Calculated properties

PdZrHfP (space group P21/m, #11) was studied in MACE-MPA-0 (machine-learned potential), where its G_H equals 51.64 GPa, its modulus of elasticity (Hill average) equals 139.1 GPa, its ν_VRH equals 0.347, its polycrystalline longitudinal elastic wave velocity v_l equals 4.793 km s⁻¹, its speed of sound (shear waves, polycrystal) equals 2.319 km s⁻¹ and its θ_D^el equals 298.3 K.
Within DFT-r2SCAN, Ba3Si6N2O12 (space group P-3, #147) (+2% uniaxial strain along [1-100], other dimensions held) is found to have a strain-induced change in total energy of 2.604 meV/atom and a longitudinal stress in uniaxial tension (+) or compression (−) of 3.352 GPa.
Experimentally, unstrained CoSe (P63/mmc) has a volume of 15.12 Å³/atom (diffraction). CoSe (space group P63/mmc, #194) (-3.6% uniaxial strain along [0001]) was studied in PET-OMat-S (machine-learned potential), where its V/N equals 14.5 Å^3/atom.
NbTaNa2O6 (space group P4/mmm, #123) (-2% biaxial strain in the (001) plane) was studied in DFT-r2SCAN, where its calculated energy band gap equals 2.14 eV.
Ga4FeMnO8 (space group F-43m, #216) (-3.6% uniaxial strain along [110]) was studied in DFT-PBEsol (remark: not the ground state; doubtful), where its density of states within about 0.4 eV of the Fermi energy equals 0.207 states/eV per atom and its spin polarization near the Fermi level equals -95.68 %.
Zn2Be2STe3 (space group Cm, #8) (+2% biaxial strain in the (001) plane) was studied in HSE06@PBE, where its calculated E_g (direct) equals 2.054 eV.
Within revPBE+D3(BJ), AgRb5Se3 (space group P-62m, #189) (remark: doubtful) is found to have a directionally averaged hole effective mass (harmonic mean) of 2.655 m₀.
Within DFT-r2SCAN, AlInP2 (space group P-4m2, #115) (-1% uniaxial strain along [001]) is found to have a V/N of 22.8 Å^3/atom.